Calculated properties

monoclinic HfO2 [P21/c], point defect N_O (4-fold site), doped with 6.25% nitrogen; DFT-PBE; unit-cell parameter a 5.137 Å; cell length b 5.245 Å; cell parameter along the c axis 5.375 Å; average bond length at the dopant site (4 nearest neighbors) 2.240 Å; relative variation of the volume per atom 0.677 %
Li5TaO5 [C2/m], F substituting for O (site 2 of 3), 20% F; DFT-PBE; unit-cell parameter a 9.687 Å; cell length b 4.074 Å; cell parameter along the c axis 5.988 Å; average bond length at the dopant site (6 nearest neighbors) 2.153 Å; relative variation of the volume per atom 2.868 %
ScInO3 [R3c], point defect Ga_In, substituted fraction x = 1/8; DFT-PBEsol; unit-cell parameter a 5.380 Å; cell parameter along the c axis 14.38 Å; average bond length at the dopant site (6 nearest neighbors) 2.061 Å; relative variation of the volume per atom -1.478 %
Li2ZrWO6 [R3]; DFT-PBEsol; unit-cell parameter a 5.165 Å; cell parameter along the c axis 13.87 Å
SnSeO4 [Pnma]; DFT-PBEsol; unit-cell parameter a 8.891 Å; cell length b 5.694 Å; cell parameter along the c axis 7.340 Å
GaAl3P2As2 [Pm], point defect Si_As (next to 4 Al), doped with 12.5% silicon; DFT (r2SCAN); unit-cell parameter a 6.828 Å; cell length b 3.921 Å; cell parameter along the c axis 6.869 Å; average bond length at the dopant site (4 nearest neighbors) 2.418 Å; relative variation of the volume per atom 0.126 %
Bi2Te3-type In2Te3 [R-3m], Bi substituting for Te (6-fold site), 16.7% Bi; PBE+D3(BJ); unit-cell parameter a 4.267 Å; cell parameter along the c axis 28.65 Å; average bond length at the dopant site (6 nearest neighbors) 3.187 Å; relative variation of the volume per atom 0.463 %
In2GaAlAs4 [R3m]; DFT (r2SCAN); unit-cell parameter a 4.166 Å; cell parameter along the c axis 40.88 Å
Al2NP [R3m]; DFT-PBEsol; unit-cell parameter a 3.448 Å; cell parameter along the c axis 17.43 Å; calculated density 2.748 g/cm³; average nearest-neighbor distance 2.027 Å; shortest interatomic contact 1.901 Å
Mg2ZnSSe2 [I-4m2], point defect As_Zn, doped with 11.1% arsenic; DFT (r2SCAN); unit-cell parameter a 4.130 Å; cell parameter along the c axis 16.98 Å; average bond length at the dopant site (4 nearest neighbors) 2.668 Å; relative variation of the volume per atom 1.109 %
AgTlTe [Pnma]; DFT (r2SCAN); unit-cell parameter a 8.795 Å; cell length b 4.914 Å; cell parameter along the c axis 7.914 Å [expt.: a = 8.775, b = 4.867, c = 7.763 Å (diffraction, on the paper's own axes)]
Hf2ZrSe3Te3 [P3m1]; r2SCAN+D3(BJ); unit-cell parameter a 3.848 Å; cell parameter along the c axis 19.53 Å
WMoSTe3 [P3m1]; r2SCAN+rVV10; unit-cell parameter a 3.444 Å; cell parameter along the c axis 13.73 Å
InGaN2 [R-3m], Sc substituting for In, 1 in 7; DFT-PBE; unit-cell parameter a 3.166 Å; cell parameter along the c axis 15.57 Å; average bond length at the dopant site (6 nearest neighbors) 2.283 Å; relative variation of the volume per atom -0.905 %
Si4CGe3 [Amm2], point defect Sb_Ge (site 2 of 2), substituted fraction x = 1/12; DFT-PBEsol; unit-cell parameter a 3.753 Å; cell length b 7.518 Å; cell parameter along the c axis 10.52 Å; average bond length at the dopant site (4 nearest neighbors) 2.511 Å; relative variation of the volume per atom 1.563 %
Li3GaAl2O6 [C2/m], point defect Hg_Al, substituted fraction x = 1/6; DFT-PBEsol; unit-cell parameter a 9.732 Å; cell length b 2.882 Å; cell parameter along the c axis 8.395 Å; average bond length at the dopant site (6 nearest neighbors) 2.202 Å; relative variation of the volume per atom 5.527 %
Hg8S5Se3 [P3m1]; DFT-PBEsol; unit-cell parameter a 4.224 Å; cell parameter along the c axis 27.66 Å
NaAlSi [P4/nmm], point defect Fe_Al, doped at 1 in 8, biaxially strained by +0.75% in the (001) plane; DFT-PBEsol; unit-cell parameter a 4.133 Å; cell parameter along the c axis 7.239 Å; average bond length at the dopant site (4 nearest neighbors) 2.436 Å; relative variation of the volume per atom -0.454 %
MgZrNi2In [Cmmm]; DFT-PBEsol; unit-cell parameter a 9.636 Å; cell length b 10.07 Å; cell parameter along the c axis 3.390 Å; calculated density 7.021 g/cm³; average nearest-neighbor distance 2.577 Å; average distance between Mg and its 6 nearest neighbours 2.692 Å
2H-MoS2 [P63/mmc], at a (0001) biaxial strain of +1%; PBE+D3(BJ); unit-cell parameter a 3.179 Å; cell parameter along the c axis 12.02 Å [expt.: unstrained MoS2 (β (hP6), P63/mmc): a = 3.16, c = 12.294 Å]
PbTiO3 [Cmm2], under -0.5% of biaxial strain in the (110) plane; DFT-PBEsol; unit-cell parameter a 5.453 Å; cell length b 5.495 Å; cell parameter along the c axis 4.172 Å
Sr2TiTaO6 [I4/m], point defect Zr_Ta, substituted fraction x = 1/4; DFT-PBEsol; unit-cell parameter a 5.594 Å; cell parameter along the c axis 7.992 Å; average bond length at the dopant site (6 nearest neighbors) 2.070 Å; relative variation of the volume per atom 0.727 %
AuAg [R-3m]; DFT-PBE; unit-cell parameter a 2.943 Å; cell parameter along the c axis 14.27 Å; calculated density 14.18 g/cm³; average nearest-neighbor distance 2.923 Å; shortest interatomic contact 2.923 Å
Cd3Se2Te [P3m1], point defect P_Se (site 2 of 2), doped with 25% phosphorus; DFT (r2SCAN); unit-cell parameter a 4.362 Å; cell parameter along the c axis 10.99 Å; average bond length at the dopant site (4 nearest neighbors) 2.576 Å; relative variation of the volume per atom -2.350 %